Calculated properties

A neutral O vacancy (next to 2 Sc) in ScPb2NbO6 (space group Amm2) (30-atom cell) was studied in r²SCAN, where its calculated widest band gap in the vicinity of the Fermi level equals 1.804 eV and its calculated highest occupied to lowest unoccupied eigenvalue gap equals 1.255 eV. In the lab, undoped ScPb2NbO6 (alloy, Pm-3m) shows a band gap of 3.2 eV (optical absorption edge).
W3Mo(0 1 0) (space group Cmmm, No. 65) (8.9-Å-thick slab) was studied in LDA, where its DOS near EF (about ±0.2 eV) equals 0.721 states/eV per atom.